PBE+D3 predicts that wurtzite MgTe (P63mc) has a V/N of 33.2 A^3/atom. As measured, MgTe (P63mc) has a volume of 33.00 Å³/atom (diffraction). PBE+D3(BJ) gives hexagonal WReS₂Se₂ (P6̄m2) a crystallographic density Dx of 8.721 g/cm³, an average nearest-neighbour interatomic distance of 2.462 Å, a lattice parameter a of 3.269 Å, a unit-cell parameter c of 12.19 Å and a mean bond length between the W site and its 6 nearest neighbours of 2.534 Å. GFN1-xTB (tight binding) predicts that CuPt-type In₀.₅Al₀.₅P (-4.5% biaxial strain in the (0001) plane, other dimensions held) has an E_strain of 54.36 meV atom⁻¹ and an average in-plane stress (σxx + σyy)/2 (tensile > 0) of -9.057 GPa. PET-OMAD-S+D3(BJ) (machine-learned potential) gives monoclinic CaGa₄O₇ (C2/c) a V/N of 13.3 A^3/atom. In experiments on CaGa4O7 (C2/c), the volume is 13.36 Å³/atom (diffraction). PBE gives tetragonal PbZrO₃ (P4mm) (-0.75% biaxial strain in the (001) plane) an out-of-plane strain normal to (001) of 1.048 %. WC predicts that chalcopyrite MgGeAs₂ has a Debye temperature from elastic constants of 274.6 K. GW (G0W0 from PBE) gives zinc-blende BP (F-43m) a theoretical VBM–CBM gap of 1.98 eV. As measured, BP (F-43m) has a band gap of 2.0 eV (zinc blende). PBE gives monoclinic ordered Si₀.₅Sn₀.₅ (C2/c) a crystallographic density Dx of 4.444 g/cm³, an average nearest-neighbour interatomic distance of 2.506 Å, a lattice parameter a of 8.580 Å, a cell length b of 8.574 Å, a unit-cell parameter c of 7.291 Å and a β (conventional cell) of 125.1 degrees. SevenNet-0 (machine-learned potential) predicts that rhombohedral Zr₂NO (R3̄m) has an E_f of -1.98 eV/atom. LDA gives tetragonal CaOsO₂Se (P4/mmm) (at 9 GPa) a theoretical VBM–CBM gap of 0.00 eV. SCAN predicts that orthorhombic ordered Ge₀.₂₅Si₀.₇₅O₂ (Pmmm) (-1% uniaxial strain along [001]) has an effective mass of electrons of 0.44 m0. RPBE predicts that rhombohedral ordered Ga₁.₅Al₀.₅O₃ (R3) (-0.75% uniaxial strain along [0001]) has a theoretical minimum vertical band gap of 3.759 eV. Measurements on Ga1.5Al0.5O3 (alloy, monoclinic beta, C2/m) find a band gap of 5.15 eV (film, XPS energy loss onset). GFN1-xTB (tight binding) predicts that NiSi2 (Fm-3m) (+2% biaxial strain in the (110) plane) has a V/N of 15.2 A^3/atom. When unstrained NiSi2 (Fm-3m) is measured, the volume is 13.17 Å³/atom (diffraction). r2SCANh gives CsCl-type RbBr (Pm3̄m) (+1.5% uniaxial strain along [110]) a theoretical minimum vertical band gap of 5.731 eV. When unstrained RbBr (rocksalt, Fm-3m) is measured, the band gap is 7.4 eV. MACE-MPA-0 (machine-learned potential) predicts that rhombohedral BiIn₃O₆ (R3) (+2% biaxial strain in the (0001) plane, other dimensions held) has an E_strain of 11.68 meV atom⁻¹ and an average in-plane stress (σxx + σyy)/2 (tensile > 0) of 6.353 GPa. LDA gives a sheet of SnIn₂Te₄ an average nearest-neighbour interatomic distance of 2.933 Å, a distance between the outermost atomic planes of 10.51 Å, a lattice parameter a of 4.230 Å and a mean bond length between the In site and its 6 nearest neighbours of 2.989 Å. r2SCAN gives Ti3NbSi4 (Pmmm) a crystallographic density Dx of 4.893 g/cm³, an average nearest-neighbour interatomic distance of 2.598 Å, a lattice parameter a of 3.580 Å, a cell length b of 4.365 Å, a unit-cell parameter c of 7.576 Å and a mean bond length between the Nb site and its 12 nearest neighbours of 2.784 Å. HSE06@PBE gives monoclinic BaPbN₂C₂S₂Cl₂ (Pm) (-2.4% uniaxial strain along [010], other dimensions held) a theoretical minimum vertical band gap of 3.944 eV. PBE gives orthorhombic Zr₂Nb₃CN₄ (Immm) (-3% biaxial strain in the (001) plane) (remark: doubtful: the k-mesh, or the interpolation on it, may be too coarse) a density of electronic states g(E) within roughly 0.2 eV on either side of the Fermi level of 0.376 states/eV per atom. HSEsol gives HfZrTi2Se8 (Pmm2) a theoretical minimum vertical band gap of 0.656 eV. PBEsol gives tetragonal ordered Sc₀.₆In₀.₄N (I4/mmm) an E_f of -1.14 eV/atom. PBEsol+U predicts that monoclinic Na₂NiTiO₄ (P2/m) has a magnetization M of 0.25 μB/atom. PBEsol predicts that orthorhombic PdSn₄ (Ccce) has a V/N of 23.9 A^3/atom. When it is measured, the volume is 23.55 Å³/atom (diffraction). PBEsol gives MgZn2O3 (Imm2) (remark: without LO-TO splitting) an ω_max(Γ) of 540 cm-1.